compound, space group, experimental value, functional, result
Pd2V2O7, #15, -, r2SCAN meta-GGA, hole mass (along b) 2.5 m_e; hole mass (at 8° from c) 2.8 m_e; hole mass (at 8° from the normal to the bc plane) 16 m_e
BaSrHfNbO6, #216, -, HSE06 hybrid DFT, calculated band gap 0.1 eV
CaCu3Mn3RuO12, R-3, -, r2SCAN+U, elastic constant (C11) 334 GPa; elastic constant (C12) 131 GPa; elastic constant (C13) 137 GPa; elastic constant (C33) 338 GPa; elastic constant (C44) 110 GPa; elastic constant (C14) -1.4 GPa
Mg3Pd4In, #139, -, r2SCAN meta-GGA, plasma frequency 7.31 eV; rms Fermi velocity 9.47 ×10⁵ m/s; resistivity times mean free path 8.98 ×10⁻¹⁶ Ω m²; lowest plasma frequency 7.27 eV; highest plasma frequency 7.38 eV; resistivity times mean free path along best axis 8.85 ×10⁻¹⁶ Ω m²
C17H19ClN2Ti, P-1, -, r2SCAN+rVV10 shifted to the HSE06 gap, refractive index at long wavelengths 1.86; electronic permittivity 3.47; refractive index at 589 nm 1.95; birefringence at long wavelengths 0.303; birefringence at 589 nm 0.366; onset of direct absorption at 1 per μm 2.76 eV
Rb2Cu(CO3)2, #12, -, r2SCAN meta-GGA, formation energy -1.6 eV/atom
NiSbSe, #31, NiSbSe (P213): volume 18.79 Å³/atom (diffraction), r2SCAN meta-GGA, volume 20 Å³/atom
Sr6Pt2Ag, P-31m, -, r2SCAN meta-GGA, width of hyperbolic range 0.00 eV; mean interband ε2 from 800 to 2500 nm 27
Rb2PbCuF6, #87, -, r2SCAN+U, calculated least direct gap 2.16 eV; calculated band gap with spin-orbit coupling 2.12 eV
CsCd(CO3)2, #15, -, HSE06 hybrid DFT, calculated band gap 0.0 eV
HfPdPt2, #123, -, r2SCAN meta-GGA, colour CIELAB (L*) 82; colour CIELAB (a*) 2; colour CIELAB (b*) -1; colour CIELAB (C*) 2
Sc2(CN2)3, #12, -, r2SCAN meta-GGA, bulk over shear modulus 2.17; longitudinal sound speed 8.37 km/s; transverse sound speed 4.47 km/s; mean sound speed 5.00 km/s; Debye temperature 670 K; minimum lattice thermal conductivity 2.0 W/(m K)
Fe4CoGa2, #166, -, r2SCAN meta-GGA, magnetisation 1.57 T; spin polarisation at Fermi level -43 %
Ca3LaSn12, #123, -, r2SCAN meta-GGA, interband ε2 (3 eV) 8.6; interband ε2 (5 eV) 5.5
CaBO2(OH), #14, -, r2SCAN meta-GGA, shear modulus 35.3 GPa; Young's modulus 92.0 GPa; Poisson ratio 0.30; density 2.61 g/cm³; hydrostatic bulk modulus 71.9 GPa; universal anisotropy index 2.2
Mg2ZnAs2, #156, -, r2SCAN meta-GGA, electron mass (in the ab plane) 0.24 m_e; electron mass (along c) 0.22 m_e